Within vdW-DF-cx, D019 Sc3In is found to have a spin moment of Sc of 0.33 μB. Experimentally, it has an ordered moment of 0.045 μB (for Sc, zero-field magnetization extrapolated to T = 0). B1 CrN was studied in PBE0, where its lattice constant a equals 4.141 Å. As measured, it has a = 4.15 Å (fcc). NaSc(SeO3)2 [Pnma] was studied in optB88-vdW, where its volume equals 14.4 Å³/atom. In experiments on NaSc(SeO3)2 (Pnma), the volume is 14.24 Å³/atom (298 K, diffraction). orthorhombic Ag2WO4 [No. 34] was studied in HSE06+D3, where its highest phonon at Γ with LO-TO splitting equals 938 cm⁻¹. hexagonal Fe2(SeO3)3 [No. 176] was studied in vdW-DF2 (remark: in its own antiferromagnetic order), where its magnetic moment equals 0.00 μB/atom. Within rev-vdW-DF2, Rb2CuCl4 [Cmce] (remark: in its own antiferromagnetic order) is found to have a magnetic moment of 0.00 μB/atom. Within vdW-DF3-opt2, trigonal TlAgSe2 [No. 162] is found to have a magnetic moment of 0.00 μB/atom. B2 LuIr [Pm-3m] was studied in r2SCAN0, where its volume equals 18.5 Å³/atom. In experiments on it, the volume is 18.50 Å³/atom (diffraction). fluorite-type CoSi2 [No. 225] was studied in r2SCANh, where its lattice constant a equals 5.294 Å. In the lab, it shows a = 5.356 Å (CaF2 structure, 298 K). 1:2 ordered perovskite Ba3MgTa2O9 was studied in PBE+D3, where its lattice constant a equals 5.782 Å and its lattice constant c equals 7.106 Å. Measurements on it find a = 5.774, c = 7.094 Å (diffraction). Within B3LYP, antiperovskite MgNi3C is found to have a spin moment of Ni of 0.10 μB. Within r2SCAN+D3, perovskite GdMnO3 is found to have a longitudinal speed of sound of 5.79 km/s, a transverse speed of sound of 3.01 km/s and a Debye temperature of 440 K. In experiments on it, the Debye temperature is 474 K (orthorhombic, 300 K). cubic MgO [No. 225] was studied in r2SCAN meta-GGA, where its electronic permittivity equals 3.00. In experiments on it, the electronic permittivity is 3 (square of refractive index). Within HSE06 hybrid DFT, rhombohedral Na3Sn2ClF6 [No. 167] is found to have a formation energy of -2.45 eV/atom. Within HSE06 hybrid DFT, beta-MnB is found to have a volume of 9.3 Å³/atom. As measured, it has a volume of 8.59 Å³/atom (300 K, diffraction). delafossite CoPdO2 [R-3m] was studied in r2SCAN0, where its volume equals 10.0 Å³/atom. cubic CaB6 [No. 221] was studied in BLYP, where its lattice constant a equals 4.165 Å. In experiments on it, a = 4.152 Å (CaB6 type, 300 K, X-ray diffraction). orthorhombic LiGaO2 [No. 33] was studied in r2SCAN+D3, where its calculated least direct gap equals 4.01 eV. Experimentally, it has a band gap of 5.6 eV (powder, optical band gap). fcc YH2 was studied in r2SCAN+D4, where its lattice constant a equals 5.179 Å. Experimentally, it has a = 5.205 Å (CaF2 type). Within revPBE, monoclinic BaAl4Se7 [No. 7] is found to have a lattice constant a of 7.813 Å, a lattice constant b of 6.739 Å, a lattice constant c of 15.230 Å and a cell angle β of 120.74 degrees. marcasite FeTe2 [Pnnm] was studied in HSE06+D3, where its volume equals 20.1 Å³/atom. When it is measured, the volume is 21.44 Å³/atom (diffraction). orthorhombic CsNbB2O6 [No. 31] was studied in SCAN, where its volume equals 14.6 Å³/atom. Experimentally, it has a volume of 14.58 Å³/atom (diffraction). cubic CsOs2O6 [No. 227] was studied in rVV10, where its lattice constant a equals 10.281 Å. In experiments on it, a = 10.149 Å (β-pyrochlore). cubic Lu2O3 [No. 206] was studied in HSE06+D3, where its calculated least direct gap equals 5.41 eV. When Lu2O3 (Ia-3) is measured, the band gap is 5.8 eV (cubic). palladosilicide (Pd2Si) was studied in PET-MAD (a learned potential that was trained on r2SCAN), at its own relaxed structure and not DFT's, where its formation energy equals -0.69 eV/atom. As measured, Pd2Si (P-62m) has a formation enthalpy of -240.2 kJ/mol. rock-salt NbC [No. 225] was studied in SCAN, where its formation energy equals -0.60 eV/atom. When it is measured, the formation enthalpy is -140.7 kJ/mol, or -0.7291 eV/atom (298 K). Within r2SCAN meta-GGA, tetragonal K2Ce(PO4)2 [No. 141] is found to have a lattice constant a of 6.861 Å and a lattice constant c of 17.716 Å. Experiment gives it a = 7.032, c = 16.68 Å (diffraction). Within DD-RSH-CAM with spin-orbit coupling, orthorhombic Ba2InSbSe5 [No. 36] (geometry: r2SCAN-rVV10) is found to have a calculated least direct gap of 2.23 eV. tetragonal SrAuSi3 [No. 107] was studied in HSE06+D3, where its volume equals 18.4 Å³/atom. PbO [P4/nmm] was studied in RPBE (remark: it relaxed far from the starting structure; of the electrons alone, at long wavelengths), where its refractive index equals 1.90 and its birefringence equals 0.368. Measurements on it find a refractive index of 2.61 (litharge) and a size of the birefringence of 0.13 (litharge, at 671 nm, ordinary minus extraordinary index, Li light). Within PBE+D3, cubic Gd2O3 is found to have a magnetic moment of 0.00 μB/atom. Within DFT (PBEsol), RhPb [P6/mmm] is found to have a formation energy of -0.06 eV/atom. When it is measured, the formation enthalpy is -33 kJ/mol (high-temperature direct synthesis calorimetry).